Calculations on PdF2-type NiF$_{2}$ (tetrahedral spin order) with HSE yield a net spin moment of 0.0 μB per atom.
Calculations on AgLiWO$_{4}$ in I$\bar{4}$ with WC yield a mean atomic volume of 16 Å^3/atom.
Calculations on TaNbRuCo3 in R3m with r²SCAN yield a mean atomic volume of 14 Å^3/atom.
With B3LYP, we obtain for In$_{2}$Al$_{4}$As$_{5}$P in P3m1 a theoretical minimum vertical band gap of 1.963 eV.
With HSE, we obtain for PtNi$_{2}$CuTi$_{4}$ in P4mm a heat of formation of -0.4 eV/atom.
With HSE, we obtain for AgAuNiIn in P3m1 a DOS within ~0.2 eV of E$_{F}$ of 0.361 states/eV per atom, a ⟨v$_{F}$⟩ of 7.231 10⁵ m/s, a Voigt–Reuss–Hill shear modulus of 25.74 GPa, a polycrystalline Young's modulus (Hill) of 71.25 GPa, an elastic stiffness coefficient c$_{11}$ of 118.1 GPa and an elastic stiffness coefficient c$_{12}$ of 84.31 GPa.
Calculations on Y$_{2}$GeC in P6$_{3}$/mmc with HSE (remark: without LO-TO splitting) yield a highest optical phonon frequency at Γ of 517 1/cm.
Calculations on Cd2AuZn3 in R-3m with r²SCAN yield a DOS within ~0.2 eV of E$_{F}$ of 0.246 states/eV per atom.
Calculations on Rb$_{2}$InH$_{5}$ in P4/mmm with r²SCAN yield a mean atomic volume of 20 Å^3/atom.
With GGA-PBEsol, we obtain for KHF$_{2}$ in P6$_{3}$/mmc (remark: doubtful: two programs disagree under PBEsol) an elastic stiffness coefficient c$_{33}$ of 47.27 GPa, a ν$_{H}$ of 0.391, a polycrystalline transverse sound velocity of 1.685 km/s and a Debye temperature derived from elastic moduli of 220.6 K.
Calculations on BeZnSn$_{2}$As$_{4}$ in I$\bar{4}$ with GGA-PBEsol yield a heat of formation of -0.2 eV/atom.
With GGA-PBEsol, we obtain for Pb$_{2}$CdSn$_{3}$S$_{6}$ in C2/m (uniaxial [100] strain of -3%, laterally clamped) an energy relative to the unstrained structure of 9.534 meV per atom and a σ (uniaxial, tension positive) of -4.424 GPa.
With rVV10, we obtain for C$_{24}$H$_{10}$F$_{24}$N$_{10}$Rh$_{2}$ in P$\bar{1}$ (at a pressure of 0.5 GPa) a lattice constant a of 9.195 Å, a c-axis lattice parameter of 10.45 Å, a ρ of 2.249 g/cm³, an average nearest-neighbour interatomic distance of 1.308 Å, a minimum distance from N to its nearest neighbors of 1.156 Å and a longest N–neighbour distance in the first coordination sphere of 1.358 Å. In experiments on C24H10F24N10Rh2 (P-1), a = 9.359, b = 9.434, c = 10.913 Å (100 K, X-ray diffraction, on the paper's own axes).
With LAK, we obtain for K2O in Pnma (remark: doubtful: it includes the strain energy of another functional's geometry) a heat of formation of -1.2 eV/atom. Measurements on K2O (anti-fluorite, Fm-3m) find a formation enthalpy of -86.4 kcal/mol (298 K).
With r²SCAN, we obtain for ZrTi6Sn4 in R-3m (+2% biaxial strain in the (0001) plane, other dimensions held) a DOS within ~0.4 eV of E$_{F}$ of 1.027 states/eV per atom, an energy relative to the unstrained structure of 11.73 meV per atom and an avg. in-plane stress (+ = tension) of 4.863 GPa.
Calculations on CuCdAlTe$_{3}$ in Cm with GGA-PBEsol yield a lattice constant a of 14.42 Å, a unit cell dimension b of 4.343 Å, a c-axis lattice parameter of 6.184 Å, a ρ of 5.556 g/cm³, an average nearest-neighbour interatomic distance of 2.602 Å and a lattice angle β of the conventional cell of 115.3 degrees.
Calculations on Y$_{4}$InS$_{3}$ in I4/mmm with GGA-PBEsol yield a DOS within ~0.2 eV of E$_{F}$ of 0.298 states/eV per atom, a Voigt–Reuss–Hill shear modulus of 47.81 GPa, a polycrystalline Young's modulus (Hill) of 120.2 GPa, an elastic stiffness coefficient c$_{11}$ of 198.0 GPa, an elastic stiffness coefficient c$_{12}$ of 25.45 GPa and an elastic stiffness coefficient c$_{13}$ of 20.88 GPa.
With r2SCAN+rVV10, we obtain for IrCo$_{5}$ in P$\bar{6}$2m a net spin moment of 1.6 μB per atom.
With r2SCAN+rVV10, we obtain for Ti$_{12}$CO$_{3}$N$_{2}$ in Cmm2 (at a pressure of 5 GPa) a theoretical E$_{g}$ of 0.0 eV.
With TM, we obtain for CuVF$_{6}$ in R$\bar{3}$ (remark: doubtful) a harmonic mean of the directional hole effective masses of 1.175 mₑ.
Calculations on Pd$_{6}$AuCu$_{2}$Sn$_{3}$ in Pmmm (-0.75% (010) biaxial strain) with HSE yield a theoretical E$_{g}$ of 0.0 eV.
Calculations on BaPbHf2O6 in Pmm2 (+4.5% shear strain between [001] and [010]) with HSE06@PBE yield a theoretical E$_{g}$ of 5.0 eV.
Calculations on FeCo2Ni9 in P4/mmm (at 8 GPa) with HSEsol yield a net spin moment of 1.2 μB per atom.
With v2-sregTM, we obtain for ZrIr$_{2}$Au in P4/mmm (uniaxial strain ε = -1% along [001]) a DOS within ~0.2 eV of E$_{F}$ of 0.743 states/eV per atom and a ⟨v$_{F}$⟩ of 3.414 10⁵ m/s.